First-principles data

compound & space group & case & method & result & measured \\
\hline
Y3NiLiCuAl3 & P-62c, hexagonal & +2.4% biaxial strain in the (0001) plane & CHGNet 0.3.0 (machine-learned potential) & energy relative to the unstrained cell 3.416 meV/atom; mean in-plane stress, positive in tension 0.994 GPa & - \\
copper mercury indium sulfide (CuHg2InS4) & Cm, monoclinic & -3.6% biaxial strain in the (100) plane & N12 & energy relative to the unstrained cell 20.84 meV/atom; mean in-plane stress, positive in tension -3.868 GPa & - \\
TiCu2Al intermetallic & P63/mmc, hexagonal & - & r2SCAN-L & volume 14.0 Å³ per atom & TiCu2Al (Fm-3m): volume = 13.66 Å³/atom (diffraction) \\
strontium magnesium oxide (SrMg4O5) & C2/m, monoclinic & +4.5% biaxial strain in the (001) plane & HSE06 hybrid DFT & calculated smallest direct gap 4.975 eV & - \\
ScIr2Hf & Fm-3m & - & HSEsol & density of states within about 0.2 eV of the Fermi level 0.534 states/eV per atom; mean Fermi velocity 7.716 10⁵ m/s & - \\
AgFeS2 & I-4 & - & r2SCAN meta-GGA & largest spin moment on one atom 3.464 μB & - \\
gold silver sulfide (AuAgS4) & P2/c, monoclinic & +1% biaxial strain in the (001) plane & r2SCAN meta-GGA & volume 21.1 Å³ per atom & - \\
AlB5N5As & P-6m2, hexagonal & on the lattice of AlB5N5P & r2SCAN+rVV10 & mean distance to the nearest neighbour 1.673 Å; mean distance from the As site to its 3 nearest neighbours 1.673 Å & - \\